How well do first-principles methods describe montebrasite (LiAl(PO4)(OH))?

Density: calculated: r²SCAN 3.02 g/cm³; r²SCAN+rVV10 3.05 g/cm³ | expt.: 2.99 g/cm³ (montebrasite); 3 g/cm³ (montebrasite, calculated from X-ray cell)
Volume: calculated: GGA-PBEsol 8.96 Å³/atom; RPBE 9.58 Å³/atom; r²SCAN+D3 8.81 Å³/atom; B3LYP 9.14 Å³/atom; PBE+D3 8.99 Å³/atom; GGA-PBE 9.26 Å³/atom; revPBE 9.51 Å³/atom; r²SCAN+D4 8.84 Å³/atom; HSE06+D3 8.71 Å³/atom; r²SCAN0 8.77 Å³/atom; r²SCAN 8.93 Å³/atom; PBE0 8.96 Å³/atom; HSE 8.97 Å³/atom; DFT-LDA 8.63 Å³/atom | expt.: 8.90 Å³/atom (diffraction)